Calculated properties

magnesium copper oxide Mg5CuO6 (C2/m, No. 12), substitutional iron on the copper site, 1 of 4 replaced by HISS (remark: doubtful) → calculated widest gap near the Fermi level 2.276 eV
Pb3Cd2S5 (C2/m), In substituting for Pb (site 1 of 2), 1 in 9 by HSE06 → calculated widest gap near the Fermi level 1.071 eV, calculated gap between filled and empty levels 0.000 eV
ReOF2, Bi substituting for Re in a sheet, 1 in 8 by r²SCAN → calculated widest gap near the Fermi level 0.282 eV, calculated gap between filled and empty levels 0.200 eV
CuAuSn (I4/mmm), (100) surface, 8.2 Å film by r²SCAN → mean distance to the nearest neighbour 2.641 Å, distance between the film's outermost nuclei 6.300 Å, shortest distance between two atoms 2.590 Å
LaYPt2 intermetallic (Amm2, No. 38), (010) surface, film thickness 7.6 Å by PET-OMAD-S (machine-learned potential) → surface energy 1.21 J/m²
Pt2CuAl3 intermetallic (P-4m2, No. 115), substitutional lead on the aluminum site (next to 4 Pt), 1 of 12 replaced by HSE06 (remark: doubtful: it includes the strain energy of another functional's geometry) → substitution energy 1.91 eV
zirconium aluminum carbide Zr4AlC3 (P63/mmc, No. 194) by r²SCAN → density of states within about 0.4 eV of the Fermi level 0.234 states/eV per atom
AsAgSe2 (R-3m, No. 166) by GGA-PBEsol → volume 20.6 Å³ per atom; vs measured: volume = 22.54 Å³/atom (diffraction)
ZrScTi2Ni8Al4 (I4/mmm) by GGA-PBEsol → volume 13.0 Å³ per atom
Zr4SiC2 (P21/m, No. 11) by SOGGA → density of states within about 0.4 eV of the Fermi level 0.500 states/eV per atom
WPd12 intermetallic (Im-3, No. 204), (001) surface, film thickness 7.3 Å by r2SCAN+SOC → work function 4.91 eV
AgIn2SbTe2 (Cmc21), (100) surface, 13.7 Å film by HSE06 → calculated band gap 0.86 eV
hafnium molybdenum germanide HfMoGe (Pnma, No. 62) by r2SCAN+SOC → density of states within about 0.4 eV of the Fermi level 0.411 states/eV per atom
Ru2Al3 (I4/mmm), (101) surface, 6.0 Å film by GGA-PBEsol → surface energy 2.73 J/m²
Fe5Pt2PdNi2 intermetallic (P4/mmm, No. 123), (110) surface, film thickness 7.4 Å by EV93 → density of states within about 0.2 eV of the Fermi level 0.919 states/eV per atom, spin polarisation near the Fermi level -59.79 %, largest spin moment on one atom 3.150 μB
Ga6AlSb7 (Imm2), In substituting for Ga (site 2 of 3), 1 in 12 by r2SCAN+D3(BJ)-ATM → substitution energy 0.10 eV
IrRh2Co2Ni3 intermetallic (Fmmm, No. 69) by MACE-MPA-0 (machine-learned potential) → transverse speed of sound in a polycrystal 3.212 km/s, elastic Debye temperature 459.9 K
LaNi3GaB (P-31m), neutral Ni-on-Ga antisite, 36-atom cell, from the pure elements by r²SCAN (remark: doubtful) → formation energy 0.27 eV
Ga5Al2Sb7 (P1), Cd substituting for Ga (site 1 of 3), 1 in 10 by HSE06 → substitution energy 0.89 eV
CdSnBi2 intermetallic (I-42d, No. 122), (110) surface, film thickness 4.7 Å by r2SCAN+SOC → electron affinity 4.07 eV
RuRh2Pt intermetallic (I4/mmm, No. 139), (100) surface, film thickness 7.6 Å by r²SCAN → surface energy 2.75 J/m²
ruthenium copper oxide Ru4Cu3O12 (Im-3, No. 204) by r²SCAN → lattice constant a 7.306 Å
ordered Ga2.5Al1.5N3P (Cm, No. 8), substitutional tin on the phosphorus site (next to 3 Al and 1 Ga), 1 of 4 replaced by HISS → density of states within about 0.4 eV of the Fermi level 0.024 states/eV per atom
hafnium zinc carbide Hf2ZnC (R-3m, No. 166), neutral vacant hafnium site, 28 atoms per supercell, pure elements as reference by LDA (remark: doubtful: it includes the strain energy of another functional's geometry) → formation energy 5.58 eV